DFT results

r2SCAN+rVV10 predicts that Pd2In3 [P-3m1] has a formation enthalpy of -0.6 eV atom⁻¹. As measured, it has a formation enthalpy of -285 kJ/mol, or -0.5908 eV/atom (300 K, high-temperature direct drop calorimetry).
PBE+D3 gives C40 chromium disilicide [P6222] a formation enthalpy of -0.5 eV atom⁻¹. In the lab, CrSi2 (P6222) shows a formation enthalpy of -80 kJ/mol (298 K).
r2SCAN+rVV10 gives BeSO4 [I-4] a volume of 11 Å3/atom. Measurements on BeSO4 (I-4) find a volume of 11.59 Å³/atom (diffraction).
mBJ gives Ba4B11O20F [Cmc21] (structure from r2SCAN relaxation) a calculated energy gap of 7.2 eV.
r2SCAN+D4 gives ZnSeO3 (zinc selenite) [Pbca] a volume of 13 Å3/atom. Experimentally, it has a volume of 13.40 Å³/atom (diffraction).
LDA gives KV4O10 [Cmcm] a volume of 12 Å3/atom. When it is measured, the volume is 13.26 Å³/atom (diffraction).
HSEsol gives defect chalcopyrite ZnGa2S4 [I-4] a calculated energy gap of 3.5 eV.
HSE06, corrected for spin-orbit coupling predicts that PbBiO2Cl [Cmcm] has a formation enthalpy of -1.1 eV atom⁻¹.
PBE+D3 gives CsCl-type cesium bromide a highest vibrational frequency at Γ including longitudinal-transverse optical splitting of 108 cm⁻¹ and a LO phonon frequency at Γ of 108 cm⁻¹. When it is measured, the zone-centre LO phonon is 112 cm⁻¹ (infrared reflectivity oscillator fit).
PBE0 gives hcp cobalt [P63/mmc] a spin contribution to the Co magnetic moment of 2.28 Bohr magnetons. Experiment gives it an ordered moment of 1.71 μB (powder, for Co).
optB88-vdW gives TiCl4 (titanium tetrachloride) [P21/c] a calculated energy gap of 3.2 eV.
r2SCAN+D4 predicts that Fe2GeO4 [Fd-3m] has a spin contribution to the Fe magnetic moment of 3.48 Bohr magnetons. Experimentally, it has an ordered moment of 3 μB (for Fe, give or take 0.1, in a non-coplanar order with six propagation vectors, by neutron diffraction, on a single crystal).
r2SCAN+rVV10 predicts that PrNi5 [P6/mmm] has a cell length a of 4.923 angstrom and a unit cell dimension c of 3.914 angstrom. Experiment gives it a = 4.957, c = 3.976 Å (CaCu5 type).
revPBE gives CdP4 (cadmium tetraphosphide) [P21/c] a formation enthalpy of -0.1 eV atom⁻¹.
r2SCAN+D4 gives zircon-type terbium phosphate a volume of 12 Å3/atom. Experimentally, it has a volume of 12.18 Å³/atom (diffraction).
LAK predicts that C14 YOs2 [P63/mmc] has a spin contribution to the Os magnetic moment of 0.54 Bohr magnetons.
GGA-PBE gives CeSn3 [Pm-3m] a cell length a of 4.724 angstrom. In the lab, CeSn3 (Pm-3m) shows a = 4.721 Å.
optB86b-vdW gives V2CAs [P63/mmc] a formation enthalpy of -0.6 eV atom⁻¹.
vdW-DF3-opt2 predicts that Cu2ZnSnSe4 [I-42m] (remark: the same as without the splitting, since it is a metal in vdW-DF3-opt2) has a highest vibrational frequency at Γ including longitudinal-transverse optical splitting of 218 cm⁻¹.
r2SCAN+D4 predicts that Co2VGa [Fm-3m] has a cell length a of 5.702 angstrom. Experiment gives it a = 5.779 Å.
HSEsol gives Cr3Ir [Pm-3n] a cell length a of 4.788 angstrom. Measurements on it find a = 4.685 Å (diffraction).
PET-OMat (a learned potential that was trained on PBE), at its own relaxed structure and not DFT's gives Cr2N (dichromium nitride) [P-31m] a formation enthalpy of -0.4 eV atom⁻¹. Experimentally, it has a formation enthalpy of -25.2 kcal/mol (298 K).
r2SCAN0 predicts that Na3Sn2ClF6 [R-3c] has a formation enthalpy of -2.6 eV atom⁻¹.
r²SCAN gives rhombohedral antimony triiodide a volume of 44 Å3/atom. Experiment gives it a volume of 42.20 Å³/atom (diffraction).